compound	symmetry	case	method	remark	result	expt.
Fe$_{13}$Ge$_3$	Pm$\bar{3}$m	palladium substituting for germanium (Pd$_\text{Ge}$), 1 in every 6 substituted	PBEsol+DMFT	-	maximum PM-phase persistent d-shell moment 2.427 Bohr magnetons; largest instantaneous d-shell magnetic moment 2.663 Bohr magnetons	-
CoPdNi3	R3m	-	r2SCAN	-	cell parameter a 2.550 Å; unit-cell edge length c 30.91 Å; ρ 9.770 g/cm^3; avg. NN distance r$_{NN}$ 2.470 Å; minimum nearest-neighbour distance 2.444 Å	-
Ag$_3$Al	R$\bar{3}$m	-	LDA	-	calculated band gap 0.00 eV	-
Mg$_2$Sn$_2$P$_3$As	C2	germanium substituting for phosphorus (Ge$_\text{P}$) (site 1 of 2), 1 in every 12 substituted	HSE06	-	calculated occupied-unoccupied gap 0.593 eV; net spin magnetization integrated over the cell 1 Bohr magnetons; maximum atom-resolved spin moment 0.301 Bohr magnetons	-
ScGaO3	C2/c	(001) surface, 10.6 Å film	HSE06	-	electron affinity χ 2.64 eV	-
(0 0 1)-oriented Y$_2$LuScO$_6$ surface	P2$_1$/c	film thickness 8.6 Å	r2SCAN	-	electron affinity χ 2.30 eV	-
CoCu$_6$Al$_3$	P3m1	-	r2SCAN	-	density of states N(E) averaged over approximately E$_F$ ± 0.4 eV 0.338 states/eV per atom; degree of spin polarisation around E$_F$ -16.24 %; maximum atom-resolved spin moment 1.442 Bohr magnetons	-
Hg2Zn2SeTe3	P-4m2	Sb substituting for Zn, 1 in 8	HSE06	doubtful: it includes the strain energy of another functional's geometry	ΔE$_{sub}$ 2.76 eV	-
(0 0 1)-oriented Rb$_2$SrSnTe$_4$ surface	I$\bar{4}$2m	film thickness 11.9 Å	PBEsol	-	E$_{surf}$ 0.46 J/m2	-
B$_6$AlInSb$_6$As$_2$	Fmm2	-	optPBE-vdW	-	calculated band gap 0.00 eV	-
MgZrRh	P4/nmm	lead substituting for magnesium (Pb$_\text{Mg}$), 1 in every 18 substituted	r2SCAN	-	ΔE$_{sub}$ 0.37 eV	-
CaLa2In9	P4/mmm	neutral In vacancy (site 2 of 4), 24-atom cell	r2SCAN+SOC	-	density of states N(E) averaged over approximately E$_F$ ± 0.4 eV 0.528 states/eV per atom	-
chalcopyrite copper indium telluride	-	strontium substituting for indium (Sr$_\text{In}$), 1 in every 8 substituted	HSE06	-	calculated largest eigenvalue gap in the neighborhood of the Fermi level 0.941 eV; calculated occupied-unoccupied gap 0.000 eV	undoped CuInTe2 (I-42d): band gap = 1.06 eV
Mg2AgF5	Cmcm	neutral F vacancy (site 1 of 3), 48-atom cell	r2SCAN	-	mean radial shift ⟨Δr⟩ of the defect's first neighbours (negative if inward) 0.168 Å; largest host-atom relaxation distance 0.872 Å	-
(1 0 0)-oriented RbGdTe$_4$ surface	P4/nbm	film thickness 10.1 Å	r2SCAN	-	VBM depth below vacuum 4.72 eV	-
Al8P5Sb3	Amm2	neutral Sb vacancy (site 1 of 2), 32-atom cell	r2SCAN	-	mean radial shift ⟨Δr⟩ of the defect's first neighbours (negative if inward) -0.290 Å; largest host-atom relaxation distance 0.667 Å	-